MAX-phase Ti2AlN / r2SCAN meta-GGA / resistivity at 300 K 18.2 μΩ cm [measured: resistivity = 34.3 μΩ cm (300 K, residual resistivity ratio 2.8)]
SrHgO2 (R-3m) / DFT (PBEsol) / theoretical smallest direct gap 2.859 eV
MgCN2 (R-3m) / TPSS / theoretical smallest direct gap 4.894 eV
BeO (P42/mnm) / DFT (PBEsol) / energy relative to the wurtzite structure 19.14 meV/atom
antifluorite Na2Se / GW (G0W0@PBE) / theoretical smallest direct gap 3.689 eV
Sr3Ga3Si2GeH3 (R3) / DFT (PBEsol) (remark: doubtful) / mean distance to the nearest neighbour 2.101 Å
3R-CaSi2 (R-3m), -1.2% [1-100] uniaxial strain / DFT (PBE) / theoretical band gap 0.00 eV [measured: unstrained CaSi2 (3-layer polytype, R-3m): band gap = 0 eV (metallic, no gap)]
LuYO3 (P3m1) / LDA (VWN) / theoretical band gap 4.14 eV